Computed values

r²SCAN+D3(BJ) predicts that H3TeCCl3 [P21/c] (remark: doubtful) has a lattice parameter along the a axis of 10.27 Å and a lattice constant b of 6.318 Å. Experimentally, H3TeCCl3 (P21/c) has a = 10.307 Å (crystal structure determination, on the paper's own axes).
PBE+U gives NdGd3V4O16 (neodymium gadolinium vanadium oxide) [C222] a lattice parameter along the a axis of 6.441 Å, a lattice constant b of 10.38 Å and a lattice constant c of 10.39 Å.
DFT-PBE predicts that the Ag-Cd-Tl compound Ag2CdTl [Pmm2] (-1% [100] uniaxial strain) has a lattice parameter along the a axis of 3.248 Å, a lattice constant b of 4.862 Å, a lattice constant c of 5.403 Å, a volumetric mass density of 10.36 g/cc, an average distance from each atom to its closest neighbor of 3.006 Å and a minimum first-shell coordination distance d_min of Cd of 2.979 Å.
DFT-PBEsol gives InGaP2 (indium gallium phosphide) [Cm] (at 2 GPa) a lattice parameter along the a axis of 6.856 Å, a lattice constant b of 11.92 Å, a lattice constant c of 6.843 Å, a volumetric mass density of 4.647 g/cc, an average distance from each atom to its closest neighbor of 2.380 Å and a minimum first-shell coordination distance d_min of Ga of 2.317 Å.